Computed values

Within PBEsol, MgZnTe$_2$ [R3m] is found to have a C$_{33}$ of 75.57 GPa and a C$_{44}$ of 13.03 GPa. Within rVV10, aleksite (PbBi$_2$S$_2$Te$_2$) is found to have a C$_{33}$ of 45.35 GPa, a C$_{44}$ of 22.61 GPa and a Hill-averaged Poisson ratio of 0.264. NaLaBiI [P4/mmm] was studied in r2SCAN, where its C$_{33}$ equals 66.30 GPa, its C$_{44}$ equals 12.72 GPa, its Hill-averaged Poisson ratio equals 0.260, its v$_L$ (polycrystal) equals 3.283 km s⁻¹, its polycrystalline transverse sound velocity equals 1.869 km s⁻¹ and its θ$_D$^el equals 187.5 K. Within r2SCAN+D3(BJ)-ATM, TiSiO$_4$ [P$\bar{4}$2$_1$m] (at the lattice parameters of GeSiO$_4$) is found to have a C$_{33}$ of 726.0 GPa and a C$_{44}$ of 188.0 GPa. Within LDA, HfTiC$_2$ [P4/mmm] is found to have a C$_{33}$ of 584.5 GPa, a C$_{44}$ of 175.6 GPa, a Hill-averaged Poisson ratio of 0.207, a v$_L$ (polycrystal) of 7.465 km s⁻¹, a polycrystalline transverse sound velocity of 4.537 km s⁻¹ and a θ$_D$^el of 672.0 K. CaMg$_2$N$_2$ [P$\bar{3}$m1] was studied in WC, where its C$_{33}$ equals 162.8 GPa, its C$_{44}$ equals 92.90 GPa, its Hill-averaged Poisson ratio equals 0.200, its v$_L$ (polycrystal) equals 8.274 km s⁻¹, its polycrystalline transverse sound velocity equals 5.065 km s⁻¹ and its θ$_D$^el equals 704.1 K. Within PBE, Cd$_3$MgS$_3$Se [P3m1] is found to have a C$_{33}$ of 82.19 GPa, a C$_{44}$ of 14.58 GPa, a Hill-averaged Poisson ratio of 0.354, a v$_L$ (polycrystal) of 4.176 km s⁻¹, a polycrystalline transverse sound velocity of 1.985 km s⁻¹ and a θ$_D$^el of 223.6 K. InSbSe2Te [R3m] (on the lattice of BiSbSe2Te) was studied in LDA, where its C$_{33}$ equals 16.61 GPa, its C$_{44}$ equals 4.16 GPa and its Hill-averaged Poisson ratio equals 0.338. CdSe [P3$_2$21] was studied in LDA, where its C$_{33}$ equals 88.66 GPa and its C$_{44}$ equals 5.69 GPa. Within r2SCAN, NaTiAs [P4/nmm] is found to have a C$_{33}$ of 72.46 GPa, a C$_{44}$ of 20.66 GPa, a Hill-averaged Poisson ratio of 0.288, a v$_L$ (polycrystal) of 4.601 km s⁻¹, a polycrystalline transverse sound velocity of 2.511 km s⁻¹ and a θ$_D$^el of 302.3 K. Within PBEsol, CdZnS$_2$ [P3m1] is found to have a C$_{33}$ of 127.4 GPa and a C$_{44}$ of 19.99 GPa. Within PBEsol, β-Cu$_2$HgI$_4$ is found to have a C$_{33}$ of 25.02 GPa, a C$_{44}$ of 11.11 GPa, a Hill-averaged Poisson ratio of 0.302, a v$_L$ (polycrystal) of 2.325 km s⁻¹, a polycrystalline transverse sound velocity of 1.239 km s⁻¹ and a θ$_D$^el of 130.4 K. GaAlP$_2$ [R3m] was studied in LDA, where its C$_{33}$ equals 178.8 GPa, its C$_{44}$ equals 46.29 GPa, its Hill-averaged Poisson ratio equals 0.254, its Vickers hardness predicted by an empirical model equals 7.930 GPa, its v$_L$ (polycrystal) equals 6.932 km s⁻¹ and its polycrystalline transverse sound velocity equals 3.980 km s⁻¹. Within rVV10, 1T-PtS$_2$ is found to have a C$_{33}$ of 34.63 GPa, a C$_{44}$ of 27.78 GPa and a Hill-averaged Poisson ratio of 0.225. When unstrained WC (P-6m2) is measured, the C33 is 972 GPa (single crystal, ultrasonic pulse-echo), the C44 is 328 GPa (single crystal), the Poisson's ratio is 0.22 (298 K), the longitudinal speed of sound is 6655 m/s, or 6.655 km/s, the transverse speed of sound is 4.18 km/s (ultrasonic) and the Debye temperature is 453 K. Within PBEsol, hexagonal WC [P$\bar{6}$m2] (at the lattice parameters of WN) is found to have a C$_{33}$ of 979.7 GPa, a C$_{44}$ of 341.1 GPa, a Hill-averaged Poisson ratio of 0.213, a v$_L$ (polycrystal) of 7.341 km s⁻¹, a polycrystalline transverse sound velocity of 4.433 km s⁻¹ and a θ$_D$^el of 675.8 K. AlBa2NbO6 [P4/mmm] was studied in PBEsol, where its C$_{33}$ equals 247.2 GPa and its C$_{44}$ equals 121.2 GPa.